Calculated properties

* Ca4Bi2O (space group I4/mmm): r2SCAN mean atomic volume 26.4 Å^3/atom
* In₃AlO₆ (space group R3), biaxially strained by +0.5% in the (112̄0) plane: PBEsol mean atomic volume 11.6 Å^3/atom
* FeB-type TiSi (space group Pnma), +3% uniaxial strain along [010]: PBE mean atomic volume 15.1 Å^3/atom
* CoNiAl₂ (space group P4/mmm), biaxially strained by -1.2% in the (110) plane: PBE mean atomic volume 11.8 Å^3/atom
* Y₂Al₅GaN₈ (space group P4/mmm): PET-OMat-S (machine-learned potential) mean atomic volume 10.6 Å^3/atom
* Cu₂CdSnO₄ (space group P3̄m1), biaxially strained by +0.75% in the (0001) plane: PET-OMat-S (machine-learned potential) mean atomic volume 15.3 Å^3/atom
* stannite Cu₂CdSiTe₄ (space group I4̄2m): PBE mean atomic volume 28.9 Å^3/atom
* HfZr (space group P-6m2): r2SCAN mean atomic volume 22.9 Å^3/atom
* TaVN₂ (space group Pmm2): PBEsol mean atomic volume 9.6 Å^3/atom
* L12 hafnium trialuminide (space group Pm3̄m): PBE mean atomic volume 17.2 Å^3/atom
* Ga₆Al₂TeSe₇ (space group P3m1): r²SCAN+D3(BJ) mean atomic volume 25.3 Å^3/atom
* cubic Pt₃Al: PBEsol mean atomic volume 14.5 Å^3/atom
* In₂GaP₃ (space group P3m1), biaxially strained by -1% in the (0001) plane: GFN1-xTB (tight binding) mean atomic volume 24.6 Å^3/atom
* gray tin (elemental tin): r2SCAN mean atomic volume 35.4 Å^3/atom; vs observed: volume = 34.19 Å³/atom (diffraction)
* Ge₂Si₃C₃Sn₂ (space group R3m), biaxially strained by -1% in the (0001) plane: PBEsol mean atomic volume 16.4 Å^3/atom
* Al2GaP2As (space group Cm): GFN1-xTB (tight binding) mean atomic volume 21.9 Å^3/atom
* Ti₂NiAl₅ (space group P2), external pressure of 16 GPa: MACE-MPA-0 (machine-learned potential) mean atomic volume 13.8 Å^3/atom
* YScAlN₃ (space group C2/m), external pressure of 6 GPa: PBE mean atomic volume 11.4 Å^3/atom
* Pb₂HfTiO₆ (space group P4/mmm), external pressure of 8 GPa: WC mean atomic volume 12.6 Å^3/atom
* Ti8CN3 (space group C222): LDA mean atomic volume 12.3 Å^3/atom
* MoAl₂ (space group I4/mmm): r2SCAN mean atomic volume 15.2 Å^3/atom
* Ba2TiTaO6 (space group P4/mmm), -1% biaxial strain in the (110) plane: MACE-MPA-0 (machine-learned potential) mean atomic volume 13.6 Å^3/atom
* HfNbN₂ (space group P4/mmm): RPBE mean atomic volume 11.5 Å^3/atom
* PbSi₄C₃Ge₂ (space group P3m1): PBEsol mean atomic volume 14.8 Å^3/atom
* wurtzite gallium(III) antimonide: PBE+D3(BJ) mean atomic volume 28.8 Å^3/atom
* SnMoSe₄ (space group P6̄m2): optB88-vdW mean atomic volume 24.0 Å^3/atom
* CrCTe (space group Pmn21), +2% biaxial strain in the (010) plane: MACE-MPA-0 (machine-learned potential) mean atomic volume 15.4 Å^3/atom
* R8 Si (space group R-3): GFN1-xTB (tight binding) mean atomic volume 19.9 Å^3/atom; vs observed: Si (Fd-3m): volume = 20.02 Å³/atom (diffraction)
* ScAlN₂ (space group R3̄m), +1% [112̄0] uniaxial strain: AM05 mean atomic volume 9.8 Å^3/atom
* In4S3Te3 (space group C2/m): r²SCAN+D3(BJ) mean atomic volume 27.8 Å^3/atom
* CoPtSi2 (space group Pmc21): PET-OMat-S (machine-learned potential) mean atomic volume 13.5 Å^3/atom
* Na₅Cl₄Br (space group R3̄m), biaxially strained by +1.2% in the (112̄0) plane: PET-OMat-S (machine-learned potential) mean atomic volume 24.4 Å^3/atom